Ge3HfO8 [Cmmm, No. 65]
functional: WC
theoretical band gap: 1.9 eV

Li2HgS2 [I4/mmm]
functional: r²SCANh
theoretical band gap: 1.8 eV

1T-NbSe2 [P-3m1], at 4 GPa
functional: r²SCAN+D3(BJ)
theoretical band gap: 0.0 eV
measured: NbSe2 (2H, P63/mmc) at ambient pressure: band gap = 0 eV (a metal, no gap)

CsCuSe [P21/m, No. 11]
functional: LDA
theoretical band gap: 1.5 eV

MgLaNi4 [F-43m, No. 216]
functional: PBEsol+DMFT
theoretical band gap: 0.0 eV
measured: band gap = 0 eV (a metal, no gap)

ordered PbZnS1.5Se0.5 [R3m, No. 160]
functional: PBEsol
theoretical band gap: 0.6 eV

HfAuAgZn [F-43m], on the lattice of HfAuCuZn
functional: SCAN
theoretical band gap: 0.0 eV

Te4AsP3I4 [P3m1, No. 156]
functional: r²SCAN+D3(BJ)
theoretical band gap: 1.0 eV

carbon dioxide (CO2) [C2, No. 5]
functional: DD-r²SCANH
theoretical band gap: 12.5 eV

RhNiIn2 [Fm-3m, No. 225]
functional: HSE12
theoretical band gap: 0.0 eV

Na2SrGeCl6 [R3, No. 146], in the unit cell of Ag2SrGeCl6
functional: GW (G0W0@HSE06)
theoretical band gap: 6.5 eV

LaTiSiGe2 [I-4m2, No. 119]
functional: PBEsol+DMFT
theoretical band gap: 0.0 eV

Cs2MoOBr5 [I4mm], +3% biaxial strain in the (001) plane
functional: HSE06
theoretical band gap: 2.6 eV

La3Y3Bi3Te2Se [Cm, No. 8], P = 3 GPa
functional: r2SCAN
theoretical band gap: 0.0 eV

HfSn3SSe7 [P3m1, No. 156], -2.4% (0001) biaxial strain
functional: B3LYP
theoretical band gap: 1.3 eV

Cs2AgRhCl6 [P-3m1, No. 164]
functional: r²SCAN+D3(BJ)+SOC
theoretical band gap: 1.6 eV

NbIr3 [P63/mmc, No. 194]
functional: HSE06
theoretical band gap: 0.0 eV

RbScTe2 [P63/mmc]
functional: HSE06
theoretical band gap: 1.7 eV

SrGdZn2Ga2 [P-3m1, No. 164]
functional: r2SCAN
theoretical band gap: 0.0 eV

ordered Ge0.5SiSn0.5PbC2 [P1, No. 1]
functional: mBEEF
theoretical band gap: 0.7 eV

CdI2-type tin(IV) selenide, shear strain of +3% between the [11-20] and [1-100] directions
functional: DD-r²SCANH
theoretical band gap: 1.4 eV
measured: unstrained SnSe2 (CdI2 type (C6), P-3m1): band gap = 1.0 eV (indirect)

TaW2Ru [Pm, No. 6]
functional: HSE06
theoretical band gap: 0.0 eV

ordered Cs0.4K0.6Cl0.2I0.8 [Immm, No. 71]
functional: DD-RSH-CAM+SOC
theoretical band gap: 6.3 eV

Hf2PtS3Se3 [P3m1, No. 156]
functional: HSE06
theoretical band gap: 1.0 eV

ordered In0.25Ga0.75P0.5Sb0.5 [Pm, No. 6]
functional: HSE06
theoretical band gap: 0.0 eV

Hf4Nb4ZnIn [Cmmm, No. 65]
functional: LDA
theoretical band gap: 0.0 eV

CaCu2SiS4 [I-42m], on the lattice of SrCu2SiS4
functional: HISS
theoretical band gap: 3.1 eV

barium cyanamide (BaCN2) [R-3m, No. 166]
functional: evGW0@r²SCAN
theoretical band gap: 4.8 eV

Ba2PbGeO6 [P21, No. 4]
functional: GW (G0W0@r²SCAN)
theoretical band gap: 3.5 eV

sulphur trioxide (SO3) [P21/c, No. 14], shear strain of +4.5% between the [001] and [010] directions
functional: DD-RSH-CAM
theoretical band gap: 10.9 eV

Ba2Cu2CoO2Se2 [I4/mmm, No. 139]
functional: rVV10
theoretical band gap: 0.0 eV

Sc3GaSi2 [Immm, No. 71]
functional: HSE06
theoretical band gap: 0.0 eV